Compound, Symmetry, System, measured, Functional, Remark, Atomic volume [Å^3/atom]
hexagonal C2 Ta1 V1, #174, at 15 GPa, -, PET-MAD-S 1.6 (machine-learned potential), doubtful: it relaxed to a cell whose proportions differ from the given one's by over 8%, 10.3
monoclinic Fe1 Mo3 N4, #10, -1.5% strain applied along the [010] axis, -, DFT (PBE), -, 9.8
trigonal Al1 Ga5 N6, #156, -, -, GFN1-xTB (tight binding), -, 12.9
monoclinic Cd1 Ge1 O4 Sn2, #8, at 2 GPa, -, rev-vdW-DF2, -, 15.3
CoNiSi4, P4/mmm, +2% biaxial strain in the (001) plane, -, DFT (PBEsol), -, 12.9
InBi3Te3, R3m, +3% biaxial strain in the (0001) plane, -, PBE+D3(BJ), -, 32.8
wurtzite ZnO, P63mc, -2% uniaxial strain along [11-20], "unstrained ZnO (P63mc): volume = 11.90 Å³/atom (293 K, diffraction)", Tersoff (force field), -, 11.7
rhombohedral ordered InP0.25As0.75, #160, -1.2% strain applied along the [11-20] axis, -, r2SCAN meta-GGA, -, 27.6
delta-tungsten mononitride, -, -, volume = 10.23 Å³/atom (diffraction), CHGNet 0.3.0 (machine-learned potential), -, 10.4
tetragonal Cu2 Ge1 Pb1 S4, #82, +2.4% equibiaxial strain in (001), -, r2SCAN meta-GGA, -, 22.0
orthorhombic ordered Hf0.25Zr0.25Ti0.5O2, #21, -1.6% strain applied along the [001] axis, -, DFT (PBEsol), -, 12.6
beta′-MgAg, -, at 12 GPa, MgAg (Pm-3m) at ambient pressure: volume = 18.00 Å³/atom (diffraction), PBE+D3, -, 16.0
monoclinic Ge2 Mn1 Mo1, #4, +2% equibiaxial strain in (001), -, MACE-MPA-0 (machine-learned potential), -, 15.3
rock-salt calcium monotelluride, -, at 0.5 GPa, CaTe (Fm-3m) at ambient pressure: volume = 31.93 Å³/atom (diffraction), PW91, -, 32.2
tetragonal Ga1 N6 Sc4 Y1, #99, -, -, DFT (PBEsol), -, 11.6
tetragonal divanadium pentoxide (V2O5), #139, -, V2O5 (Pmmn): volume = 12.91 Å³/atom (diffraction), DFT (PBEsol), -, 15.2